{"compound": "ZrHfS4", "space_group": "Cmmm", "method": "DFT (PBEsol)", "average volume per atom [A^3/atom]": 22.3}
{"compound": "hexagonal AuInO2", "space_group": "P63/mmc", "method": "DFT (PBE)", "average volume per atom [A^3/atom]": 15.4}
{"compound": "tetragonal MgZn2O3", "space_group": "I-4m2", "system": "-0.5% (100) biaxial strain", "method": "rigid-ion Morse (force field)", "average volume per atom [A^3/atom]": 11.7}
{"compound": "rhombohedral ordered BaS0.5Te0.5", "space_group": "R-3m", "system": "-0.75% (0001) biaxial strain", "method": "PET-OMAD-S+D3(BJ) (machine-learned potential)", "average volume per atom [A^3/atom]": 34.8}
{"compound": "diamond cubic tin", "method": "DFT (LDA)", "average volume per atom [A^3/atom]": 33.7, "lab value": "volume 34.19 Å³/atom (diffraction)"}
{"compound": "orthorhombic BaPbSn2O6", "space_group": "Amm2", "method": "PET-OMat-S (machine-learned potential)", "average volume per atom [A^3/atom]": 14.5}
{"compound": "hexagonal MoRu3", "space_group": "P63/mmc", "system": "-1.5% (0001) biaxial strain", "method": "DFT (r2SCAN)", "average volume per atom [A^3/atom]": 13.7}
{"compound": "Ti5NiBSi2", "space_group": "Amm2", "method": "WC", "average volume per atom [A^3/atom]": 13.6}
{"compound": "rhombohedral Zr3Nb3SnSb", "space_group": "R3", "method": "DFT (PBEsol)", "average volume per atom [A^3/atom]": 19.7}
{"compound": "cubic CoAl3", "space_group": "Pm-3m", "system": "uniaxially strained by -1.2% along [111]", "method": "EAM (force field)", "average volume per atom [A^3/atom]": 14.3}
{"compound": "rocksalt titanium carbide", "method": "GFN1-xTB (tight binding)", "average volume per atom [A^3/atom]": 9.8, "lab value": "volume 10.13 Å³/atom (diffraction)"}
{"compound": "orthorhombic TiVGe4", "space_group": "F222", "system": "uniaxially strained by +1.6% along [100]", "method": "DFT (PBE)", "average volume per atom [A^3/atom]": 15.7}
{"compound": "In2Ga2SeTe3", "space_group": "Fmm2", "system": "+1.2% biaxial strain in the (001) plane", "method": "DFT (PBE)", "average volume per atom [A^3/atom]": 30.8}
{"compound": "AuCuHg2Si2", "space_group": "F222", "method": "vdW-DF", "average volume per atom [A^3/atom]": 19.6}
{"compound": "trigonal Ga2BAl3N6", "space_group": "P31m", "system": "-1% (0001) biaxial strain", "method": "DFT (PBEsol)", "average volume per atom [A^3/atom]": 9.7}
{"compound": "orthorhombic LiSiNO", "space_group": "Pca21", "system": "uniaxially strained by -1.2% along [010]", "method": "vdW-DF-C09", "average volume per atom [A^3/atom]": 9.9}